Computed values

rock-salt CaO [Fm-3m] by PBE0 -> magnetic moment 0.0 Bohr magnetons per atom
tetragonal La2O2Sb [I4/mmm, no. 139] by r2SCAN+rVV10 -> formation energy -3.0 eV atom⁻¹
tetragonal CoNdSi3 [I4mm, no. 107] by r²SCAN -> formation energy -0.6 eV atom⁻¹
hexagonal As4CsIO6 [P6/mmm, no. 191] by vdW-DF3-opt2 -> average volume per atom 20 Å3/atom
rhombohedral AgBa3O6Sb [R-3c, no. 167] by r²SCAN -> volumetric mass density 6.61 g/cm3, decomposition energy ΔEd (compound minus competing phases) -23 meV atom⁻¹, E_coh 4.88 eV atom⁻¹
monoclinic Co2IPr2Si2 [P21/m, no. 11] by r²SCAN (remark: 4f moments left out; the magnetic order is undecided) -> magnetic moment 0.0 Bohr magnetons per atom
SnO [I41/a] by r²SCAN -> average volume per atom 20 Å3/atom; vs measured: SnO (P4/nmm): volume = 17.48 Å³/atom (diffraction)
Ba3NiCu2 [Cmcm] by r²SCAN -> magnetic moment 0.0 Bohr magnetons per atom
monoclinic CrMoO6 [C2, no. 5] by HSE -> calculated band gap Eg 3.3 eV
Si-doped AlGaN (85% Al, [Si] = 10^18 cm⁻³) grown at 1050 °C with Δμ(N) = −1 eV by r2SCAN (Freysoldt) (remark: the most electrons that any dose of the donor gives) -> log10 of the doping limit per cubic centimeter 17.25
tetragonal CuNiZn [P4mm, no. 99] by r²SCAN -> volumetric mass density 8.96 g/cm3, decomposition energy ΔEd (compound minus competing phases) 40 meV atom⁻¹, E_coh 3.47 eV atom⁻¹, density of states at the Fermi level 0.31 per eV per atom
tetragonal CsCu4Se2Te [P4/mmm, no. 123] by r²SCAN -> calculated band gap Eg 0.0 eV
tetragonal GeTeZr [P4/nmm, no. 129], spin polarisation off by r2SCAN+rVV10 -> calculated band gap Eg 0.0 eV; vs measured: GeTeZr (tetragonal ZrSiS-type (PbFCl-type), P4/nmm): band gap = 0 eV (metallic, no gap)
ThRhGeSi2 [I4mm] by r²SCAN -> magnetic moment 0.0 Bohr magnetons per atom
trigonal O3SbTl [P-31m, no. 162] by r2SCAN+rVV10 -> average volume per atom 23 Å3/atom; vs measured: O3SbTl (P6322): volume = 17.40 Å³/atom (diffraction)
orthorhombic PdRb2S2 [Immm, no. 71] by r2SCAN+rVV10 -> formation energy -1.1 eV atom⁻¹
hexagonal Si4TaW [P6422, no. 181] by r²SCAN -> formation energy -0.3 eV atom⁻¹
ZnTe, doped with 10^20.5 cm⁻³ Li, grown at 1000 °C with anion share 1 by HSE (33% exact exchange) defect energies in mass action -> log10 of the free hole concentration p in cm⁻³ 19.74
monoclinic ordered Cd0.2Zn0.8Cl2 [C2/m, no. 12] by r2SCAN+rVV10 -> average volume per atom 24 Å3/atom
tetragonal BeCdSe4Si [I-4, no. 82] by r2SCAN+rVV10 -> volumetric mass density 4.71 g/cm3, decomposition energy ΔEd (compound minus competing phases) 21 meV atom⁻¹, E_coh 3.66 eV atom⁻¹
LaIrZnSn2 [P4/nmm], (101) surface by learned potential, on a structure that it relaxed and DFT didn't -> E_ads(C) (MLIP relaxation and energy) 2.25 eV, MLIP adsorption energy of CH3 (MLIP-relaxed structure) 0.68 eV, difference in adsorption energies (C minus CH3) from geometry optimisation with a machine-learned force field 1.58 eV
GaN: the GaN(10−10) surface with 1 O and 3 H added, structure fdec89 by PBEsol -> net change in energy since the start -0.53 eV
tetragonal EuP2Ru2 [I4/mmm, no. 139] by r²SCAN -> largest local moment 6.79 Bohr magnetons, magnetization 0.92 T, Fermi-level spin polarization magnitude 34 %, energy by which FM order is favored over the best competing order 9 meV per magnetic atom
tetragonal In3Pt [P42/mnm, no. 136] by GGA-PBE -> volumetric mass density 8.98 g/cm3, decomposition energy ΔEd (compound minus competing phases) 148 meV atom⁻¹, E_coh 3.33 eV atom⁻¹, density of states at the Fermi level 0.44 per eV per atom